First-principles data

Crystal & Space group & Case & Method & Volume per atom [A^3/atom] & experimental value \\
\hline
Mg$_{3}$BiPAs$_{2}$ & P-6m2 & - & MACE-MPA-0 (machine-learned potential) & 29.8 & - \\
GaN (gallium nitride) & P-6m2 & - & r2SCAN meta-GGA & 10.0 & GaN (P63mc): volume = 11.52 Å³/atom (diffraction) \\
Sc3Ga2N5 & I4/mmm & - & DFT (PBE) & 10.9 & - \\
Ti$_{4}$Cr$_{3}$N$_{7}$ & C2/m & - & SevenNet-l3i5 (machine-learned potential) & 9.4 & - \\
tetragonal Sr2HfRuO6 & P4/mbm, tetragonal & - & DFT (PBE) & 13.1 & - \\
InGa$_{4}$P$_{2}$Sb$_{3}$ & R3m & -1.5% isotropic strain within the (0001) plane & DFT (PBEsol) & 25.6 & - \\
FePdCo$_{2}$ & I4/mmm & -2.4% isotropic strain within the (001) plane & EAM (force field) & 12.2 & - \\
ZrNbRu$_{2}$Si$_{2}$ & Pm & uniaxially strained by +1% along [100] & PET-MAD-S 1.6 (machine-learned potential) & 15.3 & - \\